crystal & space group & expt. & functional & r2SCAN+U frequency of the lowest zone-center optical mode (imaginary reported as negative) [1/cm] & ω$_{max}$(Γ) (r2SCAN+U, no LO-TO splitting) [1/cm] & minimum phonon frequency over cell-doubling q-points calculated with r2SCAN+U (negative values indicate imaginary modes) [1/cm] & imaginary soft-mode frequency from r2SCAN with a Hubbard U correction (most negative value, 0 if none) [1/cm] & maximum phonon frequency (r2SCAN+U) [1/cm] & average phonon frequency (r2SCAN+U) [1/cm] \\
\hline
Mg$_{3}$NiO$_{4}$ & Pm$\bar{3}$m & - & harmonic phonons (r²SCAN+U, with PBEsol+U's Born charges) & 226 & 537 & 170 & 0 & 660 & 381 \\
manganese(II,III) oxide (Mn$_{3}$O$_{4}$) & I4$_{1}$/amd & highest zone-centre phonon = 660 cm⁻¹ (tetragonal spinel, single crystal, 300 K, Raman scattering) & harmonic phonons (r²SCAN+U, with PBEsol+U's Born charges) & 123 & 642 & 80 & 0 & 675 & 355 \\
scandium phosphate (ScPO$_{4}$) & Pnma & - & r²SCAN+U, harmonic & 66 & 1244 & 44 & 0 & 1252 & 497 \\
YMnW$_{2}$O$_{8}$ & P2 & - & harmonic phonons (r²SCAN+U, with PBEsol+U's Born charges) & 81 & 876 & 45 & 0 & 880 & 366 \\